Simulation summary

Calculations on CdSiN$_2$ (space group I$\bar{4}$2d) (under an applied pressure of 20 GPa) with r²SCAN yield a total (electronic + ionic) dielectric constant of 9.6.

Calculations on Ni2PtSe6 (space group R-3) with rVV10 yield a density of states N(E) averaged over approximately E$_F$ ± 0.4 eV of 0.462 states/eV per atom, a shear modulus (VRH average) of 27.41 GPa, an E$_{VRH}$ of 71.34 GPa, a highest zone-center phonon frequency of the computed cell of 242.7 cm⁻¹, an E$_{mix}$ (ref. NiSe$_2$ and PtSe$_2$, both P$\bar{3}$m1) of 8.051 meV per atom and an isotropic Poisson ratio (VRH) of 0.301.

Calculations on ordered InP$_{0.5}$As$_{0.5}$ (space group P2$_1$/m) with r²SCAN yield an average volume per atom of 27.4 A^3/atom.

With PET-MAD-S 1.6 (machine-learned potential), we obtain for Hf2SnN (space group R-3m) an elastic modulus C$_{44}$ of 57.18 GPa, an isotropic Poisson ratio (VRH) of 0.290, a polycrystalline longitudinal elastic wave velocity v$_l$ of 4.281 km/s, a S-wave velocity of the polycrystalline material of 2.328 km/s and a θ$_D$ from elastic constants of 301.5 K.

Calculations on ZrAuRh (space group I4mm) with r²SCAN yield a formation energy from the elements of -0.73 eV per atom.

With HISS, we obtain for BaRh$_2$GeAs (space group Fmm2) an average volume per atom of 21.2 A^3/atom.

With r²SCAN, we obtain for ordered CaSe$_{0.25}$Te$_{0.75}$ (space group Cmmm) (uniaxial strain ε = -1.5% along [010]) (remark: without LO-TO splitting) a highest phonon wavenumber at q = 0 (without LO–TO splitting) of 245 cm⁻¹.

Calculations on Nb$_6$Ga$_2$C (space group P4/mmm) with PBEsol+SOC yield a calculated VBM–CBM gap of 0.00 eV.

Calculations on Ta2AuSi (space group P4/mmm) with HSE yield a density of states N(E) averaged over approximately E$_F$ ± 0.2 eV of 0.378 states/eV per atom and an average Fermi velocity of 5.455 10⁵ m/s.

Calculations on cobalt digermanide (space group I4/mcm) with GGA-PBEsol yield a density of states N(E) averaged over approximately E$_F$ ± 0.4 eV of 0.452 states/eV per atom.

With HSE, we obtain for AlB$_2$N$_3$ (space group P$\bar{4}$m2) ((001) plane strained biaxially by +0.5%) a calculated VBM–CBM gap of 3.57 eV.

Calculations on TaAsO$_5$ (space group P4/nmm) with GGA-PBEsol yield a total (electronic + ionic) dielectric constant of 18.5.

Calculations on Sr$_3$SnSe$_4$ (space group Pm$\bar{3}$m) with GGA-PBEsol (remark: doubtful: the cell and its end members may not have kept one structure) yield an E$_{mix}$ (ref. SnSe and SrSe, both Fm$\bar{3}$m) of 14.86 meV per atom.

With HSE, we obtain for Ba2SrMn2O8 (space group R-3m) (+1.5% biaxial strain in the (0001) plane) an average volume per atom of 15.4 A^3/atom.

With r2SCAN+rVV10, we obtain for Na2RuBr6 (space group R-3) (remark: doubtful: the run may have ended in a false, metastable or unconverged electronic or spin state) a lowest optical-branch frequency at the BZ center (negative for an imaginary mode) of -242.8 cm⁻¹.

In experiments on unstrained CuBiW2O8 (P1), the smallest direct gap is 1.95 eV (powder, optical absorption). With OFR2, we obtain for CuBiW2O8 (space group P1) (-0.5% biaxial strain in the (001) plane) a calculated direct band gap of 1.288 eV.